AlGa2P2Sb (space group P3m1, No. 156) by r2SCAN+rVV10 (remark: without LO-TO splitting) → top zone-centre optical mode 431 cm^-1
ordered W0.5Mo0.5S2 (space group Pm, No. 6) by PBE+D3(BJ) (remark: without LO-TO splitting) → top zone-centre optical mode 452 cm^-1
Cs2LiLaF6 (space group Fm-3m) by SevenNet-0 (machine-learned potential) (remark: without LO-TO splitting) → top zone-centre optical mode 427 cm^-1
ordered Ga0.75Al0.25P (space group P3m1, No. 156), -1% uniaxial strain along [0001] by PBEsol (remark: without LO-TO splitting) → top zone-centre optical mode 449 cm^-1
alpha-GeTe (space group R3m), +0.8% biaxial strain in the (11-20) plane by CHGNet 0.3.0 (machine-learned potential) (remark: without LO-TO splitting) → top zone-centre optical mode 52 cm^-1 [measured: unstrained GeTe (rhombohedral, R3m): highest zone-centre phonon 140 cm⁻¹ (A1 mode, Raman)]
MoW2 (space group P-3m1, No. 164) by r²SCAN (remark: without LO-TO splitting) → top zone-centre optical mode 232 cm^-1
ferroelectric LiNbO3, +1.6% uniaxial strain along [11-20] by SevenNet-0 (machine-learned potential) (remark: without LO-TO splitting) → top zone-centre optical mode 837 cm^-1 [measured: unstrained LiNbO3 (R-3): highest zone-centre phonon 738 cm⁻¹ (powder, Raman scattering)]
InH3O3 (space group P63/m) by PBEsol (remark: without LO-TO splitting) → top zone-centre optical mode 3549 cm^-1
ordered Hg0.5Mg0.5S (space group P3m1, No. 156), +1% uniaxial strain along [0001] by PBE (remark: without LO-TO splitting) → top zone-centre optical mode 310 cm^-1
O4TaY (space group I-4m2, No. 119) by MACE-MPA-0 (machine-learned potential) (remark: without LO-TO splitting) → top zone-centre optical mode 671 cm^-1 [measured: O4TaY (M fergusonite (monoclinic)): highest zone-centre phonon 825 cm⁻¹ (Raman-active modes only, Raman spectroscopy)]
AgLaOS (space group P3m1, No. 156), +0.8% biaxial strain in the (0001) plane by PET-OMat-S (machine-learned potential) (remark: without LO-TO splitting) → top zone-centre optical mode 255 cm^-1
SrYGaO4 (space group I4mm) by MACE-MPA-0+D3(BJ) (machine-learned potential) (remark: without LO-TO splitting) → top zone-centre optical mode 695 cm^-1
ordered Hg0.5Zn0.5Te (space group R3m, No. 160), on the lattice of CdZnTe2 by LDA (remark: without LO-TO splitting) → top zone-centre optical mode 182 cm^-1
BiCa4OSb (space group I4mm, No. 107) by LDA (remark: without LO-TO splitting) → top zone-centre optical mode 362 cm^-1
GeC, sheet, -0.8% uniaxial strain along a shortest lattice vector by PET-MAD-S 1.6 (machine-learned potential) (remark: without LO-TO splitting) → top zone-centre optical mode 859 cm^-1
Ga2GeO7Si (space group Cm, No. 8) by SevenNet-l3i5 (machine-learned potential) (remark: without LO-TO splitting) → top zone-centre optical mode 1008 cm^-1
Ba4SrO5 (space group I4/mmm) by SevenNet-0 (machine-learned potential) (remark: without LO-TO splitting) → top zone-centre optical mode 364 cm^-1
wurtzite MgTe (space group P63mc), +0.8% uniaxial strain along [0001] by PBE (remark: without LO-TO splitting) → top zone-centre optical mode 253 cm^-1
delafossite CuInO2, +0.8% biaxial strain in the (11-20) plane by PBEsol (remark: without LO-TO splitting) → top zone-centre optical mode 642 cm^-1 [measured: unstrained CuInO2 (3-layer polytype, R-3m): highest zone-centre phonon 678 cm⁻¹ (powder, Raman)]
Ga4NP3 (space group P-4m2, No. 115), +4.5% shear strain between [100] and [001] by r²SCAN (remark: without LO-TO splitting) → top zone-centre optical mode 484 cm^-1
ordered In2S2.5Se0.5 (space group C2, No. 5), +1% uniaxial strain along [100] by r²SCAN (remark: without LO-TO splitting) → top zone-centre optical mode 332 cm^-1
ordered Sc0.5In0.5N (space group R-3m, No. 166) by PBEsol (remark: without LO-TO splitting) → top zone-centre optical mode 581 cm^-1
C3Si2Sn3 (space group Amm2, No. 38) by PBE (remark: without LO-TO splitting) → top zone-centre optical mode 1129 cm^-1
SnSi7 (space group P-43m) by PBEsol (remark: without LO-TO splitting) → top zone-centre optical mode 473 cm^-1
HfRe2 (space group P6_3/mmc, No. 194), -0.75% biaxial strain in the (0001) plane by SevenNet-l3i5 (machine-learned potential) (remark: without LO-TO splitting) → top zone-centre optical mode 279 cm^-1
trigonal Te (space group P3221) by PBE+D3(BJ) (remark: without LO-TO splitting) → top zone-centre optical mode 127 cm^-1 [measured: highest zone-centre phonon 140 cm⁻¹ (trigonal, 300 K, Raman scattering)]
BGaSb2 (space group C2/m, No. 12) by LDA (remark: without LO-TO splitting) → top zone-centre optical mode 273 cm^-1
MgBe2N2 (space group P-3m1) by r²SCAN (remark: without LO-TO splitting) → top zone-centre optical mode 813 cm^-1
NaAgFBr (space group R3m) by PBEsol (remark: without LO-TO splitting) → top zone-centre optical mode 191 cm^-1
BiCl6LiTl2 (space group P4/mmm, No. 123), on the lattice of Cs2LiBiCl6 by PBE (remark: without LO-TO splitting) → top zone-centre optical mode 229 cm^-1
HfO4V (space group P-4m2, No. 115) by PBE (remark: without LO-TO splitting) → top zone-centre optical mode 683 cm^-1
O2PtS2Sr2 (space group Imm2, No. 44) by MACE-MPA-0 (machine-learned potential) (remark: without LO-TO splitting) → top zone-centre optical mode 584 cm^-1